Calculated properties

Crystal, Space group, System, Method, Remark, Cell volume per atom [A^3/atom], experimental value
Fe2NiPd, P4/mmm, -, DFT (PBEsol), -, 12.0, -
Sc2Ti3N4, P-3m1, biaxially strained by +1% in the (0001) plane, DFT (r2SCAN), -, 11.5, -
Ba2IrAu, R3m, biaxially strained by -2.4% in the (0001) plane, DFT (PBEsol), -, 35.9, -
ZrAgGa, P-62m, -, DFT (PBEsol), -, 18.1, -
Pt5AgP, P4/mmm, -, DFT (LDA), -, 15.0, -
Ta2Ni3PdAu2, I212121, -, DFT (PBEsol), -, 14.1, -
TaCo4Ti5, P4/mmm, -, SevenNet-0 (machine-learned potential), doubtful: it relaxed to a cell whose proportions differ from the given one's by over 8%, 14.1, -
C10H18, P21/c, under 2 GPa, r2SCAN+D3(BJ), -, 6.4, "C10H18 (P21/c) at ambient pressure: volume 8.67 Å³/atom (150 K, diffraction)"
MgHg3S2Se2, R3m, biaxially strained by -1% in the (0001) plane, MACE-MPA-0 (machine-learned potential), -, 27.7, -
Ga5AlAs4Sb2, P3m1, biaxially strained by +1.2% in the (0001) plane, PET-OMat-S (machine-learned potential), -, 26.3, -
RhCo6, C2/m, -, DFT (r2SCAN), -, 11.4, -
NbAlF3, Pm-3m, -, vdW-DF3-opt1, -, 15.2, -
Ba2Pd3O5, Cmmm, under 10 GPa, DFT (r2SCAN), -, 14.5, -
TiCrN, P4/nmm, -, SevenNet-l3i5 (machine-learned potential), -, 10.4, -
Zr2NiS4, Cm, -4.5% strain applied along the [010] axis, BEEF-vdW, -, 19.3, -
Ni3Si, Pm-3m, +2% biaxial strain in the (110) plane, GFN1-xTB (tight binding), -, 12.9, -
Hf2GaC, R3m, under 6 GPa, hybrid DFT (HSE06), -, 15.8, -
Gd3Cd7, Cmmm, -, MACE-MPA-0 (machine-learned potential), -, 24.7, -
In2Al5P3Bi4, R3m, -, DFT (r2SCAN), -, 28.3, -
NiTi, P31m, +1% uniaxial strain along [0001], EAM (force field), doubtful, 14.2, unstrained NiTi (P21/m): volume 13.68 Å³/atom (diffraction)
HfTe5, Cmcm, +1.5% strain applied along the [001] axis, r2SCAN+D3(BJ), -, 33.7, unstrained HfTe5 (Cmcm): volume 32.95 Å³/atom (diffraction)
KPbTa2O6, Fm-3m, -, DFT (LDA), -, 12.6, -
ordered NiGe0.5Si0.5, P4/nmm, biaxially strained by +1.5% in the (001) plane, DFT (r2SCAN), -, 12.4, -
Zr4FeNiSb2, Pm, -, N12, -, 19.1, -
CuGa2Te4, P-42m, -, DFT (PBEsol), -, 28.3, -
Nb4Ru4CN3, Amm2, -, DFT (PBEsol), -, 11.8, -
ScRh5Sb, P4/mmm, -, PET-MAD-S 1.6 (machine-learned potential), -, 16.4, -
W3Ir, Pm-3n, -, DFT (LDA), -, 15.0, -
LiGeBiSe3, Pm, -, DFT (r2SCAN), -, 24.5, -
Zr3CrAl3Si2, P-62m, -, DFT (PBEsol), -, 16.6, -
Hf3In2, R-3m, -, PET-OMat-S (machine-learned potential), -, 22.0, -
MgHfPtZn, P42/mmc, -, DFT (r2SCAN), -, 17.0, -